Task: estimate the HISS+SOC result for the (010) surface of In2Ga3P4As in Cm (4.0 Å film).
Answer: theoretical direct gap Eg,dir 2.839 eV

Task: estimate the HISS result for CdPb₂SeTe₂ in C2/m.
Answer: theoretical direct gap Eg,dir 1.313 eV and directional harmonic mean hole mass ⟨1/mh*⟩⁻¹ 0.240 m0

Task: estimate the SCAN result for a (100)-oriented AlP₃Si surface in Pnma (8.8 Å film) (remark: doubtful: the cells may differ in a second way, such as a distortion that only some of them made, so their differences needn't come from the stated change).
Answer: theoretical direct gap Eg,dir 0.987 eV

Task: estimate the HSE06 result for a (010)-oriented BrHOSr surface in C2/m (10.6 Å film).
Answer: theoretical direct gap Eg,dir 5.445 eV

Q: What does PBEsol give for the (010) surface of LuSeO3F in P21/m (6.9 Å film)?
A: The theoretical direct gap Eg,dir is 4.200 eV.

Task: estimate the HSE06+D3 result for a nanosheet of Se₄TeZr in C2/m (2 layers).
Answer: theoretical direct gap Eg,dir 1.298 eV

Q: What does HSE06 give for the (010) surface of Li3TaO4 in C2/m (4.6 Å film)?
A: The theoretical direct gap Eg,dir is 2.567 eV.
In the lab, bulk Li3TaO4 (alloy, Fm-3m) shows a smallest direct gap of 4.95 eV (diffuse reflectance).

Q: What does HSE06 give for a (010)-oriented O₃SrTi surface in P2₁/m (5.8 Å film)?
A: The theoretical direct gap Eg,dir is 5.038 eV.
Experimentally, bulk O3SrTi (Pm-3m) has a smallest direct gap of 3.85 eV (spectroscopic ellipsometry at room temperature).

Task: estimate the PBEsol result for LaN₂OTa in P2₁/m.
Answer: theoretical direct gap Eg,dir 2.627 eV
When LaN2OTa (alloy, Imma) is measured, the band gap is 2.0 eV (optical measurement).

Q: What does PBEsol give for a (010)-oriented Cd₃SeTe₄Zn₂ surface in Imm2 (6.6 Å film)?
A: The theoretical direct gap Eg,dir is 1.175 eV.

Task: estimate the evGW0@PBEsol result for a (10-10)-oriented SrTe surface in P6₃/mmc (8.0 Å film).
Answer: theoretical direct gap Eg,dir 4.069 eV
As measured, bulk SrTe (Fm-3m) has a smallest direct gap of 3.6 eV (optical spectroscopy).

Q: What does HSE06 give for a (100)-oriented AsCsF₄ surface in C2 (11.4 Å film)?
A: The theoretical direct gap Eg,dir is 6.333 eV.

Q: What does HSE06 give for the (11-20) surface of Y2SSeH2 in P-3m1 (3.8 Å film)?
A: The theoretical direct gap Eg,dir is 2.383 eV.

Q: What does HSE06 give for a (110)-oriented Al₂PSb surface in Pmc2₁ (10.6 Å film)?
A: The theoretical direct gap Eg,dir is 2.033 eV.

Task: estimate the PBEsol result for a (11-20)-oriented BrCa₄IN₂ surface in R-3m (5.6 Å film).
Answer: theoretical direct gap Eg,dir 0.639 eV

Q: What does HISS give for a (110)-oriented MgO₂ surface in Pa-3 (3.4 Å film)?
A: The theoretical direct gap Eg,dir is 6.101 eV.
Experimentally, MgO2 (Pa-3) has an optical gap of 4.41 eV (nanostructure, UV-Vis absorption).